| Compound | Symmetry | Case | Functional | Result | measured |
|---|---|---|---|---|---|
| orthorhombic AlBO$_{4}$Pb | Pnma | - | r2SCAN0 | B$_{0}$ 94 GPa | - |
| B1 hafnium(III) nitride | - | - | SCAN | single-crystal elastic constant C33 642 GPa; single-crystal elastic constant C44 118 GPa; single-crystal elastic constant C66 118 GPa | C44 150 GPa (rock salt) |
| LiSrBO3 | P21/c | on the r2SCAN structure | G₀W₀@PBE | calculated E$_{g}$ 7.22 eV | LiSrBO3 (P21/c): optical gap 5.81 eV (powder, Gd-doped phosphor study, sol-gel, diffuse reflectance) |
| monoclinic PrCOB | Cm | - | revPBE | cell volume per atom 13.5 A^3/atom | volume 13.05 Å³/atom (296 K, diffraction) |